Simulation summary

When monoclinic MnCuO2 in C2/m, monoclinic is calculated with PBE0, the calculated direct gap Eg^dir is 3.35 eV. When rhombohedral BiTlTe2 in R-3m, rhombohedral (structure relaxed with r2SCAN+rVV10) is calculated with PBE0, the calculated direct gap Eg^dir is 1.16 eV. As measured, KSb (P21/c) has a band gap of 0.9 eV. We ran B3LYP on monoclinic KSb in P2_1/c, monoclinic and found that its calculated direct gap Eg^dir is 1.56 eV. As measured, TiYO3 (Pnma) has a band gap of 1.0 eV (Mott gap, approximate). When perovskite TiYO3 is calculated with r2SCAN0, the calculated direct gap Eg^dir is 3.42 eV. Experiment gives ScNdO3 (Pnma) a band gap of 5.52 eV (film, ellipsometry). We ran MS2 on perovskite ScNdO3 (remark: 4f levels left out) and found that its calculated direct gap Eg^dir is 4.86 eV. When lawrencite (FeCl2) is calculated with r2SCAN0, the calculated direct gap Eg^dir is 4.93 eV. We ran G₀W₀@PBE on scheelite-type WBaO4 in I4_1/a, tetragonal (at the r²SCAN equilibrium geometry) and found that its calculated direct gap Eg^dir is 7.18 eV. When rock-salt MgS in Fm-3m is calculated with BLYP, the calculated direct gap Eg^dir is 3.49 eV. Experiment gives LuLiF4 (I41/a) a band gap of 10.4 eV (scheelite, single crystal). When scheelite-type LuLiF4 is calculated with B3LYP, the calculated direct gap Eg^dir is 10.14 eV. We ran revPBE+D3 on monoclinic Rb2Zn3Se4O12 in P2_1/c, monoclinic and found that its calculated direct gap Eg^dir is 4.20 eV. Measurements on KCl (Fm-3m) find a band gap of 8.7 eV. When KCl is calculated with optB88-vdW, the calculated direct gap Eg^dir is 5.15 eV. In the lab, ZnSe (F-43m) shows a band gap of 2.58 eV (298 K, direct). When ZnSe (at the r²SCAN equilibrium geometry) is calculated with an optimally tuned hybrid with spin-orbit coupling, the calculated direct gap Eg^dir is 2.83 eV.